Calculated properties

trigonal IrBaSiO6 (space group P312, no. 149) was studied in SevenNet-l3i5 (machine-learned potential) (remark: without LO-TO splitting), where its maximum zone-center phonon frequency (no LO-TO splitting) equals 698 1/cm.
cubic NiSi2 (space group Fm-3m, no. 225) (uniaxial strain ε = +1% along [110]) was studied in GFN1-xTB (tight binding) (remark: without LO-TO splitting), where its maximum zone-center phonon frequency (no LO-TO splitting) equals 209 1/cm.
tetragonal TlZnCsF4 (space group I4mm, no. 107) (uniaxial strain ε = +2% along [001]) was studied in r²SCAN (remark: without LO-TO splitting), where its maximum zone-center phonon frequency (no LO-TO splitting) equals 393 1/cm.
Within HSE, Al4AsTe3 (space group I4/mmm) (remark: without LO-TO splitting) is found to have a maximum zone-center phonon frequency (no LO-TO splitting) of 226 1/cm.
orthorhombic AlGaAsSb (space group Pmc21, no. 26) ((100) biaxial strain, ε = -0.5%) was studied in GGA-PBEsol (remark: without LO-TO splitting), where its maximum zone-center phonon frequency (no LO-TO splitting) equals 352 1/cm.
LuRuIrGa2 (space group I-4m2) was studied in GGA-PBEsol (remark: without LO-TO splitting), where its maximum zone-center phonon frequency (no LO-TO splitting) equals 281 1/cm.
Within SevenNet-0 (machine-learned potential), Sn2Pb3Si3 (space group R3m) (remark: without LO-TO splitting) is found to have a maximum zone-center phonon frequency (no LO-TO splitting) of 475 1/cm.
orthorhombic Rb4HCl3 (space group Cmmm, no. 65) (under 6 GPa) was studied in GGA-PBEsol (remark: without LO-TO splitting), where its maximum zone-center phonon frequency (no LO-TO splitting) equals 681 1/cm.
orthorhombic InPt2Zn (space group Pmm2, no. 25) was studied in HSE (remark: without LO-TO splitting), where its maximum zone-center phonon frequency (no LO-TO splitting) equals 190 1/cm.
tetragonal GaNaO2 (space group I-42d, no. 122) ((100) biaxial strain, ε = -3%) was studied in r²SCAN (remark: without LO-TO splitting), where its maximum zone-center phonon frequency (no LO-TO splitting) equals 749 1/cm.
cubic AlCo2Ta (space group Fm-3m, no. 225) (uniaxial strain ε = -1.5% along [110]) was studied in SevenNet-0 (machine-learned potential) (remark: without LO-TO splitting), where its maximum zone-center phonon frequency (no LO-TO splitting) equals 238 1/cm.
Within vdW-DF3-opt1, alpha-N (space group Pa-3, no. 205) (under 1 GPa) (remark: without LO-TO splitting) is found to have a maximum zone-center phonon frequency (no LO-TO splitting) of 2336 1/cm. Experimentally, N2 (Pa-3) at ambient pressure has a highest zone-centre phonon of 2328 cm⁻¹ (Raman).
Within GGA-PBEsol, orthorhombic In2CuCo (space group Imm2, no. 44) (remark: without LO-TO splitting) is found to have a maximum zone-center phonon frequency (no LO-TO splitting) of 276 1/cm.
cubic GeSe2 (space group Pa-3, no. 205) was studied in MACE-MPA-0 (machine-learned potential) (remark: without LO-TO splitting), where its maximum zone-center phonon frequency (no LO-TO splitting) equals 227 1/cm.
Within HSE, chalcopyrite SnZnAs2 (uniaxial strain ε = -0.8% along [001]) (remark: without LO-TO splitting) is found to have a maximum zone-center phonon frequency (no LO-TO splitting) of 236 1/cm.
Within GGA-PBEsol, monoclinic Sn2Zn2As3Sb (space group C2, no. 5) (remark: without LO-TO splitting) is found to have a maximum zone-center phonon frequency (no LO-TO splitting) of 235 1/cm.
tetragonal MnK2Cl5Br (space group I4mm, no. 107) was studied in HSE (remark: without LO-TO splitting), where its maximum zone-center phonon frequency (no LO-TO splitting) equals 357 1/cm.
tetragonal InAu (space group I41/amd, no. 141) was studied in r²SCAN (remark: without LO-TO splitting), where its maximum zone-center phonon frequency (no LO-TO splitting) equals 136 1/cm.
cubic NbIn3S4 (space group I-43m, no. 217) was studied in r²SCAN (remark: without LO-TO splitting), where its maximum zone-center phonon frequency (no LO-TO splitting) equals 423 1/cm.
Within SevenNet-l3i5 (machine-learned potential), orthorhombic ScGdO3 (uniaxial strain ε = +3% along [100]) (remark: without LO-TO splitting) is found to have a maximum zone-center phonon frequency (no LO-TO splitting) of 620 1/cm. Measurements on unstrained ScGdO3 (Pnma) find a highest zone-centre phonon of 669 cm⁻¹ (single crystal, polarized Raman scattering at room temperature).
Within r²SCAN, rhombohedral Mn2LiIO6 (space group R3, no. 146) (remark: without LO-TO splitting) is found to have a maximum zone-center phonon frequency (no LO-TO splitting) of 678 1/cm.
La2PtO2 (space group I4/mmm) was studied in SevenNet-l3i5 (machine-learned potential) (remark: without LO-TO splitting), where its maximum zone-center phonon frequency (no LO-TO splitting) equals 433 1/cm.
trigonal SnPb2STe2 (space group P3m1, no. 156) (under 1.5 GPa) was studied in LDA (remark: without LO-TO splitting), where its maximum zone-center phonon frequency (no LO-TO splitting) equals 186 1/cm.
L12 Ni3Cr (space group Pm-3m, no. 221) (uniaxial strain ε = +2% along [001]) was studied in MEAM (force field) (remark: without LO-TO splitting), where its maximum zone-center phonon frequency (no LO-TO splitting) equals 276 1/cm.
Within PET-OMat-S+D3(BJ) (machine-learned potential), rhombohedral Al2Ga3PAs4 (space group R3m, no. 160) (uniaxial strain ε = -2.4% along [11-20]) (remark: without LO-TO splitting) is found to have a maximum zone-center phonon frequency (no LO-TO splitting) of 386 1/cm.
Within GGA-PBEsol, Al4RhNi (space group I422) (remark: without LO-TO splitting) is found to have a maximum zone-center phonon frequency (no LO-TO splitting) of 379 1/cm.
LaAg4Ga2 (space group I4/mmm) was studied in GGA-PBEsol (remark: without LO-TO splitting), where its maximum zone-center phonon frequency (no LO-TO splitting) equals 203 1/cm.
Within r²SCAN, Mo2B3 (space group Imm2) (remark: without LO-TO splitting) is found to have a maximum zone-center phonon frequency (no LO-TO splitting) of 811 1/cm.
Within r²SCAN, LiNbO3-type SnMgO3 (remark: without LO-TO splitting) is found to have a maximum zone-center phonon frequency (no LO-TO splitting) of 699 1/cm.
Within SevenNet-0 (machine-learned potential), orthorhombic Co2MgCa2 (space group Immm, no. 71) (with the lattice vectors of Ca2MgRh2) (remark: doubtful: it relaxed to a cell whose proportions differ from the given one's by over 8%; without LO-TO splitting) is found to have a maximum zone-center phonon frequency (no LO-TO splitting) of 238 1/cm.
Within r²SCAN, WHfNbO6 (space group P312) (remark: doubtful: the cells may be in different spin or electronic states, so their differences needn't come from the stated change; without LO-TO splitting) is found to have a maximum zone-center phonon frequency (no LO-TO splitting) of 609 1/cm.
inverse perovskite SnCa3O ((111) biaxial strain, ε = +1.5%) was studied in rev-vdW-DF2 (remark: without LO-TO splitting), where its maximum zone-center phonon frequency (no LO-TO splitting) equals 319 1/cm.